| Formula | Space group | Case | lab value | Method | Result |
|---|---|---|---|---|---|
| RuCoNi2Ge4 | No. 6 | (001)-plane biaxial strain: -1.5% | - | DFT (PBEsol) | lattice constant a 8.093 angstrom; b-axis length 3.128 angstrom; c-axis lattice parameter 8.340 angstrom; density 8.970 g/cm³; mean NN distance 2.344 angstrom; shortest center-to-vertex distance in the Ge coordination polyhedron 2.310 angstrom |
| YScAlN3 | No. 44 | - | - | DFT (PBE) | lattice constant a 3.167 angstrom; b-axis length 4.681 angstrom; c-axis lattice parameter 9.523 angstrom; density 4.772 g/cm³; mean NN distance 2.168 angstrom |
| PtNi3Si4 | No. 26 | (001)-plane biaxial strain: +1.5% | - | DFT (PBE) | lattice constant a 3.461 angstrom; b-axis length 11.70 angstrom; c-axis lattice parameter 5.221 angstrom; density 7.593 g/cm³; mean NN distance 2.328 angstrom; shortest center-to-vertex distance in the Pt coordination polyhedron 2.391 angstrom |
| PrCo6GaSi5 | No. 183 | - | - | DFT (PBE) | lattice constant a 5.033 angstrom; c-axis lattice parameter 7.694 angstrom |
| AgTlTe | No. 62 | - | a = 8.754, b = 4.854, c = 7.75 Å (diffraction, on the paper's own axes) | DFT (PBE) | lattice constant a 8.765 angstrom; b-axis length 4.935 angstrom; c-axis lattice parameter 8.057 angstrom; density 8.382 g/cm³; mean NN distance 3.018 angstrom; shortest center-to-vertex distance in the Ag coordination polyhedron 2.840 angstrom |
| Ga2AlBN4 | Pm | - | - | DFT (PBEsol) | lattice constant a 4.881 angstrom; b-axis length 3.014 angstrom; c-axis lattice parameter 5.258 angstrom; density 5.007 g/cm³; mean NN distance 1.742 angstrom; conventional unit-cell parameter β 90.53 degrees |
| HfPtSe4 | No. 10 | (100)-plane biaxial strain: +1% | - | PBE+D3(BJ) | lattice constant a 5.839 angstrom; b-axis length 3.778 angstrom; c-axis lattice parameter 6.162 angstrom; density 8.428 g/cm³; mean NN distance 2.578 angstrom; shortest center-to-vertex distance in the Se coordination polyhedron 2.550 angstrom |
| ordered Mo0.5W0.5Se2 | No. 164 | - | - | PBE+D3(BJ) | lattice constant a 3.279 angstrom; c-axis lattice parameter 25.52 angstrom; density 8.325 g/cm³; mean NN distance 2.532 angstrom; shortest center-to-vertex distance in the Se coordination polyhedron 2.528 angstrom; distance from Se to its farthest first-shell neighbor 2.536 angstrom |
| BiSbTe3 | - | sheet | - | DFT (PBE) | lattice constant a 4.370 angstrom; b-axis length 7.583 angstrom; mean NN distance 3.065 angstrom; thickness between the outermost atoms 7.530 angstrom |
| Hf3ZrN4 | R-3m | +2% biaxial strain in the (10-10) plane | - | DFT (PBE) | lattice constant a 3.196 angstrom; c-axis lattice parameter 32.24 angstrom; density 11.73 g/cm³; mean NN distance 2.263 angstrom; shortest center-to-vertex distance in the Hf coordination polyhedron 2.239 angstrom; distance from Hf to its farthest first-shell neighbor 2.304 angstrom |
| Sn3N4 | No. 159 | - | Sn3N4 (γ, spinel, Fd-3m): density = 7.42 g/cm³ | DFT (PBEsol) | lattice constant a 9.105 angstrom; c-axis lattice parameter 6.591 angstrom; density 5.785 g/cm³; mean NN distance 2.030 angstrom; shortest interatomic distance involving Sn 2.025 angstrom |
| Cu3Ag3Sn2 | No. 99 | (001)-plane biaxial strain: -4.5% | - | DFT (r2SCAN) | lattice constant a 3.144 angstrom; c-axis lattice parameter 13.44 angstrom; density 9.396 g/cm³; mean NN distance 2.719 angstrom; shortest center-to-vertex distance in the Sn coordination polyhedron 2.794 angstrom; distance from Sn to its farthest first-shell neighbor 3.937 angstrom |
| CuBS2 | I-42d | +1% biaxial strain in the (001) plane | unstrained CuBS2 (I-42d): a = 5.044, c = 8.947 Å (powder X-ray diffraction) | DFT (PBEsol) | lattice constant a 4.987 angstrom; c-axis lattice parameter 8.908 angstrom; density 4.151 g/cm³; mean NN distance 2.018 angstrom; shortest center-to-vertex distance in the S coordination polyhedron 1.941 angstrom; distance from S to its farthest first-shell neighbor 1.941 angstrom |
| Ge2SiN4 | No. 9 | - | - | DFT (PBEsol) | lattice constant a 6.755 angstrom; b-axis length 9.487 angstrom; c-axis lattice parameter 5.810 angstrom; density 5.022 g/cm³; mean NN distance 1.789 angstrom; conventional unit-cell parameter β 125.4 degrees |
| ordered NbAs0.5P0.5 | No. 7 | - | - | DFT (PBEsol) | lattice constant a 4.783 angstrom; b-axis length 9.555 angstrom; c-axis lattice parameter 6.203 angstrom; density 7.414 g/cm³; mean NN distance 2.527 angstrom; conventional unit-cell parameter β 112.8 degrees |
| PdNi6AuIn4 | Pmm2 | - | - | DFT (PBE) | lattice constant a 4.419 angstrom; b-axis length 5.192 angstrom; c-axis lattice parameter 8.880 angstrom; density 9.085 g/cm³; mean NN distance 2.569 angstrom |
| TiSi2O6 | C2 | - | - | DFT (PBEsol) | lattice constant a 9.385 angstrom; b-axis length 4.960 angstrom; c-axis lattice parameter 5.680 angstrom; density 2.513 g/cm³; mean NN distance 1.642 angstrom; conventional unit-cell parameter β 91.36 degrees |
| FeZnSb4 | No. 14 | - | - | DFT (PBE) | lattice constant a 10.11 angstrom; b-axis length 8.571 angstrom; c-axis lattice parameter 8.772 angstrom; conventional unit-cell parameter β 102.8 degrees |
| ordered Hf0.5Zr0.5WMo | No. 44 | at 9 GPa | - | DFT (r2SCAN) | lattice constant a 5.275 angstrom; b-axis length 5.326 angstrom; c-axis lattice parameter 7.495 angstrom; density 13.08 g/cm³; mean NN distance 2.795 angstrom; shortest center-to-vertex distance in the W coordination polyhedron 2.650 angstrom |
| EuAl2Sb4 | No. 62 | - | - | PBE+U | lattice constant a 9.910 angstrom; b-axis length 4.360 angstrom; c-axis lattice parameter 19.68 angstrom |
| cubic CsPbBr3 | - | - | a = 5.874 Å (perovskite, high-temperature form); CsPbBr3 (orthorhombic, Pnma): density = 4.86 g/cm³ | DFT (PBE) | lattice constant a 6.010 angstrom; density 4.435 g/cm³; mean NN distance 3.254 angstrom |
| Fe2CoNi | P4/mmm | - | - | DFT (PBE) | lattice constant a 2.908 angstrom; c-axis lattice parameter 5.440 angstrom; density 8.279 g/cm³; mean NN distance 2.463 angstrom; shortest center-to-vertex distance in the Co coordination polyhedron 2.462 angstrom; distance from Co to its farthest first-shell neighbor 2.908 angstrom |
| Ta2CN | No. 44 | Imm2-type order, 62% pairs of dissimilar atoms | - | DFT (PBEsol) | lattice constant a 2.976 angstrom; b-axis length 11.42 angstrom; c-axis lattice parameter 5.146 angstrom; density 14.73 g/cm³; mean NN distance 2.227 angstrom |
| SnGeCS | No. 160 | at 4 GPa | - | DFT (PBEsol) | lattice constant a 3.985 angstrom; c-axis lattice parameter 15.63 angstrom; density 5.457 g/cm³; mean NN distance 2.171 angstrom; shortest center-to-vertex distance in the C coordination polyhedron 2.017 angstrom; distance from C to its farthest first-shell neighbor 2.017 angstrom |
| Cu2SiO4 | No. 141 | (001)-plane biaxial strain: +2.4% | - | DFT (PBE) | lattice constant a 5.521 angstrom; c-axis lattice parameter 10.28 angstrom; density 4.643 g/cm³; mean NN distance 1.755 angstrom; shortest center-to-vertex distance in the O coordination polyhedron 1.667 angstrom; distance from O to its farthest first-shell neighbor 1.667 angstrom |
| AgGaSSe | No. 156 | - | - | PBE+D3(BJ) | lattice constant a 3.848 angstrom; c-axis lattice parameter 15.11 angstrom; density 4.947 g/cm³; mean NN distance 2.429 angstrom |
| CrFePtNi | Pmm2 | - | - | DFT (r2SCAN) | lattice constant a 2.706 angstrom; b-axis length 3.617 angstrom; c-axis lattice parameter 5.263 angstrom; density 11.66 g/cm³; mean NN distance 2.511 angstrom; shortest center-to-vertex distance in the Fe coordination polyhedron 2.439 angstrom |
| ordered Mg0.25Cd0.75S0.5Se0.5 | No. 8 | - | - | DFT (PBEsol) | lattice constant a 13.88 angstrom; b-axis length 4.192 angstrom; c-axis lattice parameter 7.236 angstrom; density 4.677 g/cm³; mean NN distance 2.515 angstrom; conventional unit-cell parameter β 100.1 degrees |
| GeSi2C3 | P3m1 | - | - | rev-vdW-DF2 | lattice constant a 2.783 angstrom; c-axis lattice parameter 10.40 angstrom; density 3.924 g/cm³; mean NN distance 1.828 angstrom |
| CuFe5Se6 | No. 164 | uniaxial strain ε = -2% along [11-20] | - | DFT (PBEsol) | lattice constant a 3.723 angstrom; c-axis lattice parameter 15.17 angstrom; density 7.623 g/cm³; mean NN distance 2.427 angstrom; shortest center-to-vertex distance in the Cu coordination polyhedron 2.548 angstrom; distance from Cu to its farthest first-shell neighbor 2.674 angstrom |
| SbBN2 | No. 59 | at 4.5 GPa | - | rev-vdW-DF2 | lattice constant a 2.701 angstrom; b-axis length 4.680 angstrom; c-axis lattice parameter 7.013 angstrom; density 6.018 g/cm³; mean NN distance 1.636 angstrom; shortest center-to-vertex distance in the B coordination polyhedron 1.469 angstrom |
| ordered Zr0.5Ti0.5N | No. 156 | (0001)-plane biaxial strain: +1% | - | DFT (LDA) | lattice constant a 3.117 angstrom; c-axis lattice parameter 14.96 angstrom; density 6.613 g/cm³; mean NN distance 2.173 angstrom; shortest center-to-vertex distance in the Zr coordination polyhedron 2.235 angstrom; distance from Zr to its farthest first-shell neighbor 2.248 angstrom |